Computed values

When HfSiC2 (P63mc, hexagonal) is calculated with PET-MAD-S 1.6 (machine-learned potential), the shear modulus (VRH average) is 76.79 GPa, the Hill-averaged Young's modulus is 198.8 GPa, the elastic stiffness constant C11 is 280.1 GPa, the elastic stiffness constant C12 is 93.45 GPa, the elastic stiffness constant C13 is 103.9 GPa and the elastic stiffness constant C33 is 285.5 GPa. We ran SevenNet-0 (machine-learned potential) on YAuInGa4 (P4/mmm, tetragonal) and found that its shear modulus (VRH average) is 8.43 GPa, its Hill-averaged Young's modulus is 24.22 GPa, its elastic stiffness constant C11 is 80.19 GPa, its elastic stiffness constant C12 is 55.07 GPa, its elastic stiffness constant C13 is 55.78 GPa and its elastic stiffness constant C33 is 83.81 GPa. When Al2CO (I-42d, tetragonal) is calculated with PET-OMat-S (machine-learned potential), the shear modulus (VRH average) is 82.37 GPa, the Hill-averaged Young's modulus is 208.6 GPa, the energy per atom referenced to the R-3m structure is -1.85 meV/atom and the νH is 0.266. When BaPbZnO2Br2 (Cm) is calculated with SevenNet-l3i5 (machine-learned potential), the shear modulus (VRH average) is 12.17 GPa, the Hill-averaged Young's modulus is 30.20 GPa, the νH is 0.241, the vL (polycrystal) is 2.502 km s⁻¹, the polycrystalline transverse sound velocity is 1.462 km s⁻¹ and the elastic Debye temperature θD is 164.9 K. We ran PET-OMat-S (machine-learned potential) on TiZnBi (I4/mmm) and found that its shear modulus (VRH average) is 22.09 GPa, its Hill-averaged Young's modulus is 59.04 GPa, its elastic stiffness constant C11 is 97.05 GPa, its elastic stiffness constant C12 is 50.61 GPa, its elastic stiffness constant C13 is 39.96 GPa and its elastic stiffness constant C33 is 88.00 GPa. We ran GGA-PBEsol on Nb4Ru3Mo2 (P-3m1, trigonal) and found that its shear modulus (VRH average) is 91.92 GPa, its Hill-averaged Young's modulus is 245.3 GPa, its elastic stiffness constant C11 is 370.2 GPa, its elastic stiffness constant C12 is 186.2 GPa, its elastic stiffness constant C13 is 188.8 GPa and its elastic stiffness constant C33 is 350.6 GPa. When Mg6PtIn2 (P-62m, hexagonal) is calculated with GGA-PBEsol, the shear modulus (VRH average) is 22.52 GPa, the Hill-averaged Young's modulus is 58.53 GPa, the elastic stiffness constant C11 is 96.75 GPa, the elastic stiffness constant C12 is 33.51 GPa, the elastic stiffness constant C13 is 36.18 GPa and the elastic stiffness constant C33 is 52.13 GPa. When In3Al2P2As3 (R3m, rhombohedral) is calculated with MACE-MPA-0 (machine-learned potential), the shear modulus (VRH average) is 27.46 GPa, the Hill-averaged Young's modulus is 72.37 GPa, the elastic stiffness constant C11 is 111.2 GPa, the elastic stiffness constant C12 is 47.55 GPa, the elastic stiffness constant C13 is 38.59 GPa and the elastic stiffness constant C33 is 123.2 GPa. We ran SevenNet-0 (machine-learned potential) on Y2ZrO5 (Cmcm, orthorhombic) and found that its shear modulus (VRH average) is 58.84 GPa, its Hill-averaged Young's modulus is 155.0 GPa, its νH is 0.317, its vL (polycrystal) is 6.629 km s⁻¹, its polycrystalline transverse sound velocity is 3.431 km s⁻¹ and its elastic Debye temperature θD is 469.0 K. When TiNbSiGe (Pmm2) is calculated with PET-MAD-S 1.6 (machine-learned potential) (remark: doubtful: it relaxed to a cell whose proportions differ from the given one's by over 8%), the shear modulus (VRH average) is 58.12 GPa, the Hill-averaged Young's modulus is 153.2 GPa, the νH is 0.318, the vL (polycrystal) is 5.911 km s⁻¹, the polycrystalline transverse sound velocity is 3.053 km s⁻¹ and the elastic Debye temperature θD is 403.2 K. When K2NaLiCu4Se4 (C2/m, monoclinic) is calculated with GGA-PBEsol, the shear modulus (VRH average) is 23.14 GPa, the Hill-averaged Young's modulus is 58.79 GPa, the highest phonon frequency at q = 0 for the cell used in the calculation is 235.8 cm⁻¹, the νH is 0.270, the vL (polycrystal) is 4.020 km s⁻¹ and the polycrystalline transverse sound velocity is 2.255 km s⁻¹. We ran PET-OMat-S (machine-learned potential) on ZrRuAl (P-62m) and found that its shear modulus (VRH average) is 50.82 GPa, its Hill-averaged Young's modulus is 136.8 GPa, its elastic stiffness constant C11 is 204.3 GPa, its elastic stiffness constant C12 is 127.0 GPa, its elastic stiffness constant C13 is 116.9 GPa and its elastic stiffness constant C33 is 199.7 GPa. When RuAl (R-3m, rhombohedral) is calculated with PET-OMAD-S (machine-learned potential), the shear modulus (VRH average) is 98.94 GPa, the Hill-averaged Young's modulus is 255.6 GPa, the elastic stiffness constant C11 is 299.8 GPa, the elastic stiffness constant C12 is 157.2 GPa, the elastic stiffness constant C44 is 123.2 GPa and the νH is 0.292. Experiment gives RuAl (Pm-3m) a shear modulus of 106 GPa (polycrystal, experimental column of Table 8), a Young's modulus of 267 GPa and a Poisson's ratio of 0.28 (polycrystal, experimental column of Table 8). When Al2In2BiAsSb2 (Fmm2) is calculated with GGA-PBEsol, the shear modulus (VRH average) is 24.21 GPa, the Hill-averaged Young's modulus is 62.27 GPa, the νH is 0.286, the vL (polycrystal) is 3.838 km s⁻¹, the polycrystalline transverse sound velocity is 2.100 km s⁻¹ and the elastic Debye temperature θD is 222.7 K. When W7Ge (Pm-3, cubic) is calculated with MACE-MPA-0 (machine-learned potential), the shear modulus (VRH average) is 99.07 GPa, the Hill-averaged Young's modulus is 269.6 GPa, the elastic stiffness constant C11 is 521.1 GPa, the elastic stiffness constant C12 is 222.8 GPa, the elastic stiffness constant C44 is 74.92 GPa and the νH is 0.361. When NaMgBi (F-43m, cubic) is calculated with AM05, the shear modulus (VRH average) is 16.98 GPa, the Hill-averaged Young's modulus is 42.50 GPa, the elastic stiffness constant C11 is 51.22 GPa, the elastic stiffness constant C12 is 17.12 GPa, the elastic stiffness constant C44 is 16.94 GPa and the νH is 0.251. We ran PET-MAD-S 1.6 (machine-learned potential) on Na2Mg2PSb (P4mm) and found that its shear modulus (VRH average) is 13.58 GPa, its Hill-averaged Young's modulus is 34.45 GPa, its elastic stiffness constant C11 is 76.99 GPa, its elastic stiffness constant C12 is 2.40 GPa, its elastic stiffness constant C13 is 8.50 GPa and its elastic stiffness constant C33 is 38.60 GPa. We ran PET-OMat-S (machine-learned potential) on LiScAuAl (F-43m, cubic) and found that its shear modulus (VRH average) is 54.04 GPa, its Hill-averaged Young's modulus is 135.5 GPa, its elastic stiffness constant C11 is 135.6 GPa, its elastic stiffness constant C12 is 69.73 GPa, its elastic stiffness constant C44 is 75.35 GPa and its νH is 0.254. When Mg3SSeTe (Cm, monoclinic) is calculated with SevenNet-0 (machine-learned potential), the shear modulus (VRH average) is 16.30 GPa, the Hill-averaged Young's modulus is 43.34 GPa, the νH is 0.330, the vL (polycrystal) is 4.536 km s⁻¹, the polycrystalline transverse sound velocity is 2.287 km s⁻¹ and the elastic Debye temperature θD is 252.4 K. We ran GGA-PBEsol on NaTlIn2Cl4 (P2/m) and found that its shear modulus (VRH average) is 7.38 GPa, its Hill-averaged Young's modulus is 20.01 GPa, its νH is 0.355, its vL (polycrystal) is 2.770 km s⁻¹ and its polycrystalline transverse sound velocity is 1.315 km s⁻¹. We ran GGA-PBEsol on K3Ag2AuCl6 (C2/m, monoclinic) and found that its shear modulus (VRH average) is 1.32 GPa, its Hill-averaged Young's modulus is 3.80 GPa, its highest phonon frequency at q = 0 for the cell used in the calculation is 347.6 cm⁻¹, its KAuCl2–KAgCl2 mixing energy (C2/m endmembers as reference) is -1.036 meV/atom, its νH is 0.439 and its vL (polycrystal) is 2.087 km s⁻¹. We ran SevenNet-l3i5 (machine-learned potential) on CsKPt3Se4 (Fmm2, orthorhombic) and found that its shear modulus (VRH average) is 4.39 GPa, its Hill-averaged Young's modulus is 12.05 GPa, its highest phonon frequency at q = 0 for the cell used in the calculation is 262.0 cm⁻¹, its K2Pt3Se4–Cs2Pt3Se4 mixing energy (Fmmm endmembers as reference) is 0.704 meV/atom, its νH is 0.373 and its vL (polycrystal) is 1.841 km s⁻¹. We ran MACE-MPA-0 (machine-learned potential) on CsRbThSnS4 (P2/m, monoclinic) and found that its shear modulus (VRH average) is 18.36 GPa, its Hill-averaged Young's modulus is 46.75 GPa, its νH is 0.273, its vL (polycrystal) is 3.577 km s⁻¹, its polycrystalline transverse sound velocity is 1.998 km s⁻¹ and its elastic Debye temperature θD is 209.8 K. When Cd6S5Se (R3m, rhombohedral) is calculated with PET-OMAD-S (machine-learned potential), the shear modulus (VRH average) is 16.18 GPa, the Hill-averaged Young's modulus is 44.44 GPa, the elastic stiffness constant C11 is 82.38 GPa, the elastic stiffness constant C12 is 50.61 GPa, the elastic stiffness constant C13 is 42.60 GPa and the elastic stiffness constant C33 is 91.68 GPa. When CdAs2 (I4122, tetragonal) is calculated with PET-OMAD-S (machine-learned potential), the shear modulus (VRH average) is 18.70 GPa, the Hill-averaged Young's modulus is 48.74 GPa, the elastic stiffness constant C11 is 46.81 GPa, the elastic stiffness constant C12 is 33.78 GPa, the elastic stiffness constant C13 is 35.67 GPa and the elastic stiffness constant C33 is 80.58 GPa. We ran SevenNet-0 (machine-learned potential) on MgCdSn2P2As2 (P1) and found that its shear modulus (VRH average) is 16.67 GPa, its Hill-averaged Young's modulus is 45.00 GPa, its highest phonon frequency at q = 0 for the cell used in the calculation is 319.1 cm⁻¹, its MgSnPAs–CdSnPAs mixing energy (Cc endmembers as reference) is -3.556 meV/atom, its νH is 0.350 and its vL (polycrystal) is 4.016 km s⁻¹. We ran PET-OMat-S (machine-learned potential) on Y4AsP2Se (P2/m) and found that its shear modulus (VRH average) is 53.10 GPa, its Hill-averaged Young's modulus is 130.3 GPa, its νH is 0.227, its vL (polycrystal) is 5.460 km s⁻¹, its polycrystalline transverse sound velocity is 3.247 km s⁻¹ and its elastic Debye temperature θD is 373.4 K. When Li4MgZn3As4 (P-43m, cubic) is calculated with PET-MAD-S 1.6 (machine-learned potential), the shear modulus (VRH average) is 44.14 GPa, the Hill-averaged Young's modulus is 104.5 GPa, the highest phonon frequency at q = 0 for the cell used in the calculation is 403.2 cm⁻¹, the LiMgAs–LiZnAs mixing energy (F-43m endmembers as reference) is 12.24 meV/atom, the νH is 0.183 and the vL (polycrystal) is 5.161 km s⁻¹. We ran r²SCAN on SrRu3Ga2 (P6/mmm, hexagonal) (remark: doubtful) and found that its shear modulus (VRH average) is 65.18 GPa, its Hill-averaged Young's modulus is 168.5 GPa, its elastic stiffness constant C11 is 212.7 GPa, its elastic stiffness constant C12 is 87.50 GPa, its elastic stiffness constant C13 is 95.18 GPa and its elastic stiffness constant C33 is 242.1 GPa. When AuAlS2 (P42/m, tetragonal) is calculated with MACE-MPA-0+D3(BJ) (machine-learned potential), the shear modulus (VRH average) is 11.45 GPa, the Hill-averaged Young's modulus is 28.25 GPa, the energy per atom referenced to the R-3m structure is 119.2 meV/atom, the νH is 0.233, the vL (polycrystal) is 2.547 km s⁻¹ and the polycrystalline transverse sound velocity is 1.502 km s⁻¹. We ran SevenNet-0 (machine-learned potential) on CaLaPtCu (Amm2, orthorhombic) and found that its shear modulus (VRH average) is 15.10 GPa, its Hill-averaged Young's modulus is 41.66 GPa, its νH is 0.380, its vL (polycrystal) is 3.216 km s⁻¹, its polycrystalline transverse sound velocity is 1.416 km s⁻¹ and its elastic Debye temperature θD is 164.7 K. We ran GGA-PBEsol on BaSiP2O8 (C2/m, monoclinic) and found that its shear modulus (VRH average) is 58.46 GPa, its Hill-averaged Young's modulus is 142.8 GPa, its νH is 0.221, its vL (polycrystal) is 6.427 km s⁻¹ and its polycrystalline transverse sound velocity is 3.845 km s⁻¹.